HSE06 run on MgHfNi4 (F-43m) finished: frequency of the lowest Γ-point optical mode (negative values denote imaginary frequencies) = 95.09 cm⁻¹
PBEsol run on WAlO4 (I41/a) finished: V/N = 10.2 Å³/atom; vs lab value: WAlO4 (C2/m): volume = 9.78 Å³/atom (diffraction)
r2SCAN+D4 run on intermetallic BaMgAu (P-62m, hexagonal) finished: calculated E_gap = 0.00 eV
LDA run on intermetallic BaPdLiGa (R3m, rhombohedral) finished: V/N = 22.8 Å³/atom